[MACE-MPA-0 (machine-learned potential)] NaAg2 (Fd-3m), at 2.5 GPa: speed of sound (longitudinal, polycrystalline) = 3.623 km s⁻¹, polycrystalline shear wave velocity = 1.922 km s⁻¹, elastic-constant Debye temperature T_D = 232.5 K [observed: NaAg2 (Fd-3m) at ambient pressure: Debye temperature 233 K (polycrystal, calorimetric, low-temperature heat capacity)]
[PET-MAD-S 1.6 (machine-learned potential)] Ga4Al3P3As4 (R3m): Voigt–Reuss–Hill shear modulus = 43.04 GPa, Young's modulus (Voigt–Reuss–Hill average) = 107.3 GPa, C11 = 136.2 GPa, C12 = 41.90 GPa, C13 = 33.50 GPa, C33 = 146.1 GPa
[DFT (PBEsol)] VPtNi (Imm2), -1.2% biaxial strain in the (010) plane: N(E) within ~0.2 eV of E_F = 0.807 states/eV per atom, average Fermi velocity = 3.675 10⁵ m/s
[r2SCAN meta-GGA] Ti7ZrN4 (Cm) (remark: doubtful: it includes the strain energy of another functional's geometry): ΔH_f = -1.43 eV/atom
[HSE06@PBE] GaTe, freestanding sheet, biaxially strained in plane by +1.2%: CBM depth below vacuum = 3.52 eV
[rev-vdW-DF2] PtBrCl (Cc): density = 6.811 g/cm³, nearest-neighbor distance averaged over all atoms = 2.375 Å, lattice parameter a = 12.17 Å, unit cell dimension b = 3.763 Å, lattice parameter c = 6.823 Å, lattice angle β of the conventional cell = 104.3 degrees
[HSE06 hybrid DFT] Zn5SSe4 (I-4m2): calculated band gap E_g = 2.64 eV [observed: ZnS0.2Se0.8 (P63mc): band gap 2.84 eV (nanostructure, UV-vis absorption edge)]
[r2SCAN meta-GGA] Sc2GaAlO6 (P-6m2), -1.5% uniaxial strain along [1-100]: effective mass of electrons = 0.59 m0
[MACE-MPA-0 (machine-learned potential)] BaPbTi2O6 (Pmm2), +3% shear strain between [001] and [010] (remark: doubtful: it relaxed to a cell whose proportions differ from the given one's by over 8%): total energy per atom referenced to zero strain = 2.290 meV per atom, τ_shear = 1.758 GPa
[DFT-LDA] PNbO4 (Cmmm): V/N = 9.2 Å³ per atom
[HSE06@PBE] GaIn3P3As (Pmm2), +1.2% equibiaxial strain in (001): calculated band gap E_g = 1.13 eV
[DFT (PBEsol)] NbTaC2 (P4/mmm): frequency of the lowest Γ-point optical mode (negative values denote imaginary frequencies) = 180.7 cm⁻¹
[DFT (PBEsol)] TiSi2O6 (C2), -1.6% equibiaxial strain in (001): calculated direct band gap = 4.396 eV
[HSE06 hybrid DFT] ZnCdSeTe (P3m1), +3% equibiaxial strain in (10-10) (remark: doubtful: it includes the strain energy of another functional's geometry): total energy per atom referenced to zero strain = 18.50 meV per atom
[MACE-MPA-0 (machine-learned potential)] MoW2Si6 (Fmmm), +1.5% strain along [001], no Poisson relaxation: total energy per atom referenced to zero strain = 5.493 meV per atom, stress along the uniaxial loading direction (positive for tension) = 8.558 GPa
[DFT (PBE)] Li2CdSiTe4 (I-4): ΔH_f = -0.53 eV/atom
[DFT (PBEsol)] In4N3P (P3m1): V/N = 17.6 Å³ per atom
[DFT (PBEsol)] O3-TiNaO2 (R-3m), at the lattice parameters of CuTiO2: N(E) within ~0.2 eV of E_F = 0.664 states/eV per atom, average Fermi velocity = 2.292 10⁵ m/s
[RPBE] VTiO4 (Imm2): magnetic moment per atom = 0.17 μB per atom
[PET-OMat-S (machine-learned potential)] CaCO3 (Pnma), +2% biaxial strain in the (010) plane: V/N = 13.2 Å³ per atom [observed: unstrained CaCO3 (Pnma): volume 11.36 Å³/atom (diffraction)]
[PET-OMAD-S (machine-learned potential)] Ti2NbHf3N6 (C2/m): frequency of the lowest Γ-point optical mode (negative values denote imaginary frequencies) = 54.82 cm⁻¹
[DFT (PBE)] PbSnI4, sheet: CBM depth below vacuum = 3.96 eV
[DFT (PBEsol)] InLaGe (P-6m2): V/N = 25.9 Å³ per atom
[PET-OMat-S (machine-learned potential)] Hg3BN3 (P4/mmm): V/N = 15.1 Å³ per atom
[rev-vdW-DF2] TiSiC2 (P3m1): V/N = 11.8 Å³ per atom
[WC] AlCoAg2 (P4/mmm), under an applied pressure of 4 GPa: calculated band gap E_g = 0.00 eV
[DFT (PBE)] Zn2CdMgS4 (Pm): mean distance d_avg of the 4 nearest atoms from the S site = 2.438 Å
[DFT (PBE)] Sn2Cu3Ag3 (Pm): lattice parameter a = 5.201 Å, unit cell dimension b = 4.598 Å, lattice parameter c = 5.728 Å, density = 9.113 g/cm³, nearest-neighbor distance averaged over all atoms = 2.787 Å, lattice angle β of the conventional cell = 91.20 degrees
[DFT (PBE)] CSi3O8 (C2/m): V/N = 8.1 Å³ per atom
[DFT (PBE)] GeZnO2 (P4/nmm): N(E) within ~0.2 eV of E_F = 0.142 states/eV per atom
[DFT (PBEsol)] CuGaW2O8 (P2), +0.75% biaxial strain in the (100) plane (remark: doubtful): harmonic mean of the directional hole effective masses = 3.027 m0
[GFN1-xTB (tight binding)] SiSn (P3m1), +2% equibiaxial strain in (11-20): V/N = 27.8 Å³ per atom